Computed values

formula, symmetry, system, theory, remark, result, measured
Sc5AgIn2, Cmmm, (001) surface, r2SCAN meta-GGA, -, specific surface energy 1.22 J m⁻², -
Cu2ZnGeTe2S2, P1, (1-11) surface, r2SCAN+rVV10, may be polar, specific surface energy 0.59 J m⁻², -
Y3AgO6, P-1, -, r2SCAN meta-GGA, -, magnetic moment per atom 0.00 μ_B/atom, -
Ta3NbSi2, Cmmm, (113) surface, DFT (PBEsol), -, E_vac − E_F 4.42 eV, -
Sc₆Hf₂WC₈, P3̄1m, Heᵢ defect, r2SCAN meta-GGA, in a cell of 17 atoms, binding energy of a single interstitial He atom -0.51 eV; V(host + one He atom) − V(host) 1.0 Å3, -
NaSr5Ir4O18, P1, -, r2SCAN meta-GGA, -, magnetic moment per atom 0.00 μ_B/atom, -
ordered Hf₀.₅Zr₁.₅O₃, Cmm2, (001) surface plane, r2SCAN meta-GGA, -, specific surface energy 1.48 J m⁻², -
KNbSe2, P63/mmc, -, r2SCAN+rVV10, -, atomic volume 22.5 Å³/atom, volume = 22.34 Å³/atom (diffraction)
PbCe₈Cu₂O₂₀, I4₁/a, -, r2SCAN meta-GGA, -, density ρ 7.24 g/cm^3; decomposition energy (negative if stable) 67 meV/atom; E_coh 6.20 eV/atom, -
WTeSe, P21/m, -, r2SCAN+rVV10, -, magnetic moment per atom 0.00 μ_B/atom, -
Mg₂TiSn₂Se₈, P2₁2₁2₁, -, r2SCAN meta-GGA, -, bulk modulus B 44 GPa, -
Na3Mg2TaO6, C2/m, -, r2SCAN meta-GGA, -, density ρ 5.00 g/cm^3; decomposition energy (negative if stable) 7 meV/atom; E_coh 5.30 eV/atom, -
InBrCl₂, Fddd, "(111) surface plane, against: GaN", r2SCAN+rVV10, -, VBM depth below vacuum (semi-local functional) 8.29 eV; EA (semi-local DFT) 4.76 eV, -
GaOF, Pmmn, -, DD-RSH-CAM, -, theoretical E_g (DD-RSH-CAM) 7.23 eV, -
NiIrGe2, P21/c, "(110) surface, no spin", r2SCAN+rVV10, -, E_vac − E_F 5.00 eV, -
Ru₃Rh, C2/m, -, r2SCAN meta-GGA, -, density ρ 12.45 g/cm^3; decomposition energy (negative if stable) -1 meV/atom; E_coh 6.08 eV/atom; DOS(E_F) 0.80 per eV per atom, -